r²SCAN+rVV10 predicts that Bi6WO12 [R-3] has a mean linear thermal expansion coefficient at 300 K within the full quasi-harmonic approximation (r2SCAN) of 9.3 ×10⁻⁶ K⁻¹, an absolute ratio of negative- to positive-Grüneisen mode contributions to thermal expansion at 300 K, calculated with r²SCAN of 2 %, a minimum principal CTE α_min at 300 K (r2SCAN) of 6.2 ×10⁻⁶ K⁻¹ and a maximum directional CTE α_max (r2SCAN, 300 K) of 13.1 ×10⁻⁶ K⁻¹.
r2SCAN meta-GGA predicts that PtSnS [No. 29] has a mean linear thermal expansion coefficient at 300 K within the full quasi-harmonic approximation (r2SCAN) of 8.3 ×10⁻⁶ K⁻¹ and an absolute ratio of negative- to positive-Grüneisen mode contributions to thermal expansion at 300 K, calculated with r²SCAN of 0.00 %.
r2SCAN meta-GGA gives Hf3GeN [No. 63] a mean linear thermal expansion coefficient at 300 K within the full quasi-harmonic approximation (r2SCAN) of 7.3 ×10⁻⁶ K⁻¹ and an absolute ratio of negative- to positive-Grüneisen mode contributions to thermal expansion at 300 K, calculated with r²SCAN of 0.00 %.
r2SCAN meta-GGA gives BiBO3 [P21/c] a mean linear thermal expansion coefficient at 300 K within the full quasi-harmonic approximation (r2SCAN) of 8.1 ×10⁻⁶ K⁻¹ and an absolute ratio of negative- to positive-Grüneisen mode contributions to thermal expansion at 300 K, calculated with r²SCAN of 1 %.
r2SCAN meta-GGA predicts that tetragonal Zn2TiO4 has a mean linear thermal expansion coefficient at 300 K within the full quasi-harmonic approximation (r2SCAN) of 8.9 ×10⁻⁶ K⁻¹ and an absolute ratio of negative- to positive-Grüneisen mode contributions to thermal expansion at 300 K, calculated with r²SCAN of 0.00 %. When Zn2TiO4 (alloy, Fd-3m) is measured, the linear thermal expansion coefficient is 11.7 10⁻⁶/K (293 to 1298 K, high-temperature powder XRD).
r2SCAN meta-GGA gives Ti3InN [Pm-3m] a mean linear thermal expansion coefficient at 300 K within the full quasi-harmonic approximation (r2SCAN) of 5.4 ×10⁻⁶ K⁻¹ and an absolute ratio of negative- to positive-Grüneisen mode contributions to thermal expansion at 300 K, calculated with r²SCAN of 7 %.
r2SCAN meta-GGA gives ZnBe2Te3 [No. 9] a mean linear thermal expansion coefficient at 300 K within the full quasi-harmonic approximation (r2SCAN) of 9.1 ×10⁻⁶ K⁻¹ and an absolute ratio of negative- to positive-Grüneisen mode contributions to thermal expansion at 300 K, calculated with r²SCAN of 2 %.
r2SCAN meta-GGA gives α-Ta2C a mean linear thermal expansion coefficient at 300 K within the full quasi-harmonic approximation (r2SCAN) of 4.5 ×10⁻⁶ K⁻¹ and an absolute ratio of negative- to positive-Grüneisen mode contributions to thermal expansion at 300 K, calculated with r²SCAN of 0.00 %. In the lab, it shows a linear thermal expansion coefficient of 7.8 10⁻⁶/K.